First-principles data

SrHfS3 [#148] | MACE-MPA-0 (machine-learned potential) | volume 26 Å3/atom
ScHfLuTi5 [#38] | MACE-MPA-0 (machine-learned potential) | volume 20 Å3/atom
Ce2NiGe [#11] | DFT-PBEsol | volume 21 Å3/atom
Al2PbZrO6 [R3] | DFT-PBEsol | volume 11 Å3/atom
MgAl2Nb6C3 [#8], ordered Cm structure with 67% unlike-atom pairs | r²SCAN+D3(BJ) | volume 15 Å3/atom
CuAuInAlTe4 [#82], -0.8% isotropic strain within the (110) plane | HISS | volume 30 Å3/atom
Y2Re2CSi2 [C2/m], at 12 GPa | DFT-PBEsol | volume 16 Å3/atom
Li2HPS4 [#1] | GAM | volume 20 Å3/atom
stishovite (SiO2) [#136] | MACE-MPA-0+D3(BJ) (machine-learned potential) | volume 8 Å3/atom [experimental value: volume = 7.79 Å³/atom (diffraction)]
Sc6Co3AsP2 [C2], at 7.5 GPa | PET-MAD-S 1.6 (machine-learned potential) | volume 16 Å3/atom
Hf4NiPd7Pb4 [#215] | DFT-PBEsol | volume 18 Å3/atom
In2Ga3As2Sb3 [#44] | DFT-PBEsol | volume 28 Å3/atom
YAlO2S [#99], -3.6% isotropic strain within the (001) plane | SevenNet-l3i5 (machine-learned potential) | volume 14 Å3/atom
ZnIn8 [#139] | DFT-r2SCAN | volume 25 Å3/atom
Ti4TaAl5 [P4/mmm] | DFT-r2SCAN | volume 16 Å3/atom
Cd4ZnSe3STe [C2], C2 order with 50% unlike pairs | SevenNet-l3i5 (machine-learned potential) | volume 29 Å3/atom